First-principles data

- B2 Ni1 Pt3 (space group C2/m, #12): r2SCAN n(Ni 3d) per atom summed over filled states 8.8, DOS-weighted average of E − EF over occupied Ni 3d states -2.31 eV, n(Pt 5d) per atom summed over filled states 8.8, DOS-weighted average of E − EF over occupied Pt 5d states -4.11 eV, n(B 2p) per atom summed over filled states 2.5, DOS-weighted average of E − EF over occupied B 2p states -5.53 eV
- Co1 Fe1 K1 O8 P2 (space group P21/c, #14): r2SCAN+U electron m* at 2° relative to [10−1] 40 mₑ
- C1 Ir1 Y2 Zn1 (space group P4/mmm, #123): r2SCAN absorptive part of the interband relative permittivity at 0.5 eV 27, absorptive part of the interband relative permittivity at 0.75 eV 24, absorptive part of the interband relative permittivity at 1 eV 23, absorptive part of the interband relative permittivity at 1.25 eV 16, absorptive part of the interband relative permittivity at 1.5 eV 15, absorptive part of the interband relative permittivity at 2 eV 17
- C9H10NO9Tb (space group P-1, #2): r2SCAN+rVV10 shifted to the HSE06 gap refractive index at 589 nm in a direction 19° from the a axis 1.59, n(589 nm) at 30° from c 1.76, refractive index at 589 nm for light polarized at 11° to b 1.88
- Ge1 In2 Li2 Se6 (space group Cc, #9): r2SCAN+rVV10 mean atoms-in-molecules (AIM) basin volume for Li 4.2 Å³, mean atoms-in-molecules (AIM) basin volume for In 20.0 Å³, mean atoms-in-molecules (AIM) basin volume for Ge 14.5 Å³, mean atoms-in-molecules (AIM) basin volume for Se 36.7 Å³
- As3 P1 Sn4 (space group P4/mmm, #123): r2SCAN reflectance at 450 nm 74 %, reflectance at 550 nm 76 %, reflectance at 633 nm 71 %, reflectance at 650 nm 69 %
- Nb2 O6 Y1 (space group C2/m, #12): r2SCAN ΔEf -3.14 eV per atom
- As1 In2 Pt3 (space group Cmcm, #63): r2SCAN size of the As NMR quadrupolar coupling CQ 38.9 MHz, highest-frequency As NQR line 20.8 MHz
- Nb2 Ni2 Pt1 (space group P4/mbm, #127): r2SCAN density of electronic states at εF 0.70 per eV per atom
- C6 Co1 Cs2 Li1 N6 (space group Fm-3m, #225): r2SCAN rigidity modulus 8.4 GPa, Young's modulus E 22.9 GPa, Poisson's coefficient ν 0.37, calculated density 2.83 g/cm3, bulk modulus −V(∂P/∂V) 28.5 GPa, universal anisotropy factor AU 2.1
- CaAuZn2Si (space group I4mm): r2SCAN CIELAB lightness L* 77, a* coordinate in CIELAB color space -4, yellowness (b*) -5, C* (CIELAB color) 6
- Ce1 Cl8 Rb6 (space group Fm-3m, #225): r2SCAN+U volume 39.3 Å^3/atom
- B2 Ge1 Nb2 Ru5 (space group P4/mbm, #127): r2SCAN C_abs/V of a small sphere in water (400–700 nm) 7.6 μm²/μm³, C_abs/V of a small sphere in water (700–1350 nm) 2.6 μm²/μm³
- Ca1 F6 Mg1 V1 (space group P-31c, #163): r2SCAN+U size of the Mg NMR quadrupolar coupling CQ 1.84 MHz, highest-frequency Mg NQR line 0.552 MHz, Vzz at the V nucleus 0.83 ×10²¹ V/m², (Vxx − Vyy)/Vzz at the V site 0.00, size of the V NMR quadrupolar coupling CQ 1.05 MHz, highest-frequency V NQR line 0.224 MHz
- Ni2 Se2 Tl1 (space group I4/mmm, #139): HSE06 computed Eg 0.00 eV; vs experimental value: band gap 0 eV (a metal, no gap)
- MnPt5Si (space group P4/mmm): r2SCAN shortest Pt–Si distance 2.45 Å, shortest Mn–Pt distance 2.76 Å
- Ba1 Ce1 N4 Tc1 (space group P21/m, #11): r2SCAN Vzz at the Ba nucleus -7.92 ×10²¹ V/m², (Vxx − Vyy)/Vzz at the Ba site 0.23, size of the Ba NMR quadrupolar coupling CQ 45.2 MHz, highest-frequency Ba NQR line 22.8 MHz, Vzz at the Tc nucleus -7.03 ×10²¹ V/m², (Vxx − Vyy)/Vzz at the Tc site 0.03
- Ca1 Ge2 S4 (space group Pnma, #62): HSE06 computed Eg 2.21 eV
- Fe2 N1 Nb4 (space group Fd-3m, #227): r2SCAN unscreened plasma frequency 1.47 eV, vF,rms 1.26 ×10⁵ m/s, λ × ρ0 33.1 ×10⁻¹⁶ Ω m², spin polarization of the current 7 %
- C3 N1 Ta6 (space group R3, #146): r2SCAN rigidity modulus 141 GPa, Young's modulus E 367 GPa, Poisson's coefficient ν 0.30, calculated density 14.9 g/cm3, bulk modulus −V(∂P/∂V) 302 GPa, universal anisotropy factor AU 0.13
- Am1 Cl1 Cu6 O8 (space group Fm-3m, #225): HSE06 computed minimum direct band gap 0.42 eV
- K2Be(SO4)2·2H2O (space group P21/c): r2SCAN stiffness matrix element C44 9.7 GPa, stiffness matrix element C55 11.5 GPa, stiffness matrix element C66 14.3 GPa, stiffness matrix element C15 3.4 GPa, stiffness matrix element C25 1.1 GPa, stiffness matrix element C35 -6.7 GPa
- CaAu2Sn (space group P63/mmc): r2SCAN absorptive part of the interband relative permittivity at 3 eV 8.4, absorptive part of the interband relative permittivity at 5 eV 5.6
- Ca3PtGe3 (space group C2/m): r2SCAN Ca 3d projected DOS at the Fermi level (states/eV per Ca atom) 0.20, Pt 5d projected DOS at the Fermi level (states/eV per Pt atom) 0.26, Ge 4s projected DOS at the Fermi level (states/eV per Ge atom) 0.016, Ge 4p projected DOS at the Fermi level (states/eV per Ge atom) 0.28
- Sr2CaPd2 (space group P4/mbm): r2SCAN average partial charge on strontium by Bader partitioning 1.24 e, average partial charge on calcium by Bader partitioning 0.81 e, average partial charge on palladium by Bader partitioning -1.65 e
- NaU(SO4)2·H2O (space group P3221, #154): r2SCAN+U calculated density 4.21 g/cm3
- Cs1 Hf1 Hg1 Te3 (space group P-1, #2): r2SCAN+rVV10 size of the Hf NMR quadrupolar coupling CQ 858 MHz, highest-frequency Hf NQR line 183 MHz
- Al4 Au1 Si3 Sr2 (space group P-4m2, #115): r2SCAN bandgap calculated with spin–orbit coupling (SOC) 0.00 eV
- C11H9N5O8 (space group Cc, #9): r2SCAN+rVV10 shifted to the HSE06 gap static index of refraction (electronic only) 1.95, high-frequency dielectric constant 3.82, real part of the complex refractive index at 589 nm 2.12, Δn(λ → ∞) 0.497, birefringence value (Δn) at λ = 589 nm 0.625, direct absorption edge (α = 1 μm⁻¹) 2.53 eV
- Co2 La3 Si4 (space group C2/m, #12): r2SCAN computed Eg 0.00 eV
- Am4OBr6 (space group P63mc): r2SCAN+rVV10 distance to the convex hull 0.0 meV/atom, cohesive energy 4.28 eV per atom, calculated density 8.03 g/cm3, energy of formation including the spin-orbit interaction -2.181 eV per atom
- Ac1 Br6 Li1 Na2 (space group R3, #146): r2SCAN+rVV10 volume 30.8 Å^3/atom